With DFT (PBE), we obtain for a (001) surface slab of TiO2 (around 9 angstroms thick, outermost oxygen swapped out for sulfur) a ⟨dNN⟩ of 1.927 Å, a thickness t measured between outermost atomic centres of 9.044 Å and a shortest interatomic distance between a substituted site and the remainder of the film of 2.217 Å.
Calculations on a sheet of Sb4Se3Te3 in C2/m (2 layers) with PBE+D3 (remark: doubtful: the gap is so narrow that the bands may be inverted) yield a directional harmonic mean hole mass ⟨1/mh*⟩⁻¹ of 0.232 m_e.
Calculations on a sheet of Sn3ZnO4 in Pmm2 (2 layers) with r2SCAN+D3(BJ) (remark: doubtful) yield a valence band maximum below the vacuum level of 4.10 eV.
Calculations on the rock-salt HfN(110) surface in Fm-3m (19.3 Å thick) with DFT (PBE) yield a density of states within about 0.2 eV of the Fermi energy of 0.394 states/eV per atom.
With DFT (PBE), we obtain for Ti4CrWN6 in C2/m a density of 7.391 g/cm³, a ⟨dNN⟩ of 2.096 Å, an a of 5.205 Å, a lattice constant b of 9.009 Å, a lattice parameter c of 5.206 Å and a β (conventional cell) of 109.7 degrees.
Calculations on a (001) film of ZnSnO3 (about 12 Å thick) with DFT (PBEsol) yield an electron affinity χ of 6.13 eV.
As measured, bulk BiSI (Pnma) has a smallest direct gap of 1.63 eV (room-temperature photoluminescence peak). Calculations on a (010) slab of demicheleite-(I) (BiSI) (6.2 Å thick) with HSE06@PBE yield a computed lowest direct band-gap energy E_dir of 2.381 eV.
Calculations on Na6SO5 in P3 with DFT (PBEsol) yield a transverse acoustic velocity vT in polycrystalline form of 2.400 km/s and a Debye temperature from elastic constants of 334.0 K.